Computed values

hexagonal boron nitride, two-dimensional crystal, 5-layer-thick film
functional: HSEsol
theoretical band gap: 5.47 eV
experiment: BN (hexagonal, trilayer, P63/mmc): band gap = 6.2 eV (few layers, doped, 3 layers, 4.7 K, scanning tunnelling spectroscopy)

CoPd2Ni4 (space group R3m), Ag incorporated on the Pd sublattice (next to 3 Co, 3 Ni and 6 Pd), dopant: Ag, 12.5%
functional: GGA-PBEsol
density of states within about 0.4 eV of the Fermi level: 1.388 states/eV per atom
spin polarisation near the Fermi level: -63.57 %
net spin moment of the cell: 19.17 μB
largest spin moment on one atom: 1.823 μB

Sc2InAlN4 (110) surface (space group P4/mmm), 11.1 Å thin film
functional: r²SCAN
surface energy: 1.01 J/m²

PdAl2, (110) film, about 15 Å thick, with Si for the outermost Al
functional: GGA-PBEsol
density of states within about 0.2 eV of the Fermi level: 0.473 states/eV per atom

Cs2TlSb (space group Imm2), As substituting for Sb, 1 in 9
functional: PET-OMat-S (machine-learned potential)
substitution energy: 0.14 eV

WIr2Al8 (001) surface (space group Immm), 11.0 Å thin film
functional: TM
density of states within about 0.2 eV of the Fermi level: 0.384 states/eV per atom

CuTaVO6 (space group P1)
functional: PBEsol+DMFT
remark: not the ground state
largest lasting moment of a d shell in the paramagnet: 0.811 μB
largest instantaneous moment of a d shell: 1.437 μB

RuSb (010) surface (space group Pnma), 9.5 Å thin film
functional: HSE
work function: 4.52 eV

Li2In2SiS6 (space group Cc)
functional: Hartree-Fock
theoretical widest gap near the Fermi level: 9.788 eV
theoretical gap between filled and empty levels: 9.788 eV
experiment: band gap = 3.61 eV

K2NaNbSe4 (100) surface (space group I-42m), 12.0 Å thin film
functional: GGA-PBEsol
theoretical band gap: 1.61 eV

MgCdZn2Se4 (space group Pmm2), neutral Se monovacancy (next to 2 Cd and 2 Zn), 32-site supercell, all Δμ = 0 relative to the elemental phases
functional: GGA-PBEsol
formation energy: 2.89 eV

silicon phosphide (space group R-3m), two-dimensional crystal, 2-layer-thick film
functional: HISS
ionization potential: 6.13 eV

Mg2Ir5AlB2 (space group P4/mbm)
functional: r²SCAN
density of states within about 0.4 eV of the Fermi level: 0.267 states/eV per atom

Mg8ScPt6 (11-20) surface (space group R-3), 7.7 Å thin film
functional: r2SCAN+SOC
work function: 3.99 eV

LaPdNiGe2 (100) surface (space group P4/nmm), 8.4 Å thin film
functional: optB88-vdW
density of states within about 0.2 eV of the Fermi level: 0.509 states/eV per atom

Ta2NbGe2 (100) surface (space group P4/mbm), 3.4 Å thin film
functional: LDA
theoretical band gap: 0.00 eV